DFT results

DFT-PBEsol gives Ta3Co4Cu (Pmmm) a theoretical density of 13.56 g/cc, an average nearest-neighbor distance ⟨d_NN⟩ of 2.538 Å, a lattice parameter a of 3.396 Å, a length of lattice vector b of 3.864 Å, a cell length c of 7.861 Å and a mean distance between the Co site and its first-shell neighbors of 2.728 Å.

vdW-DF3-opt1 predicts that C (carbon) (R-3m) (-0.5% [0001] uniaxial strain) has an atomic volume of 9 Å³ per atom. As measured, unstrained C (Fd-3m) has a volume of 5.67 Å³/atom (313 K, diffraction).

DFT (r2SCAN) gives Y2CoNi3Si4 (P-4m2) (+1.5% biaxial strain in the (100) plane) a N(E) within ~0.2 eV of E_F of 0.401 states/eV per atom, a spin polarization around the Fermi energy of 12.29 % and a maximum atom-resolved spin moment of 0.858 μ_B.

hybrid DFT (HSE06) gives Cd2ZnSe2Te (P3m1) a calculated direct band gap of 1.474 eV, a m_h* (harmonic average over directions) of 0.265 m_0 and a median optical transition energy of 5.655 eV.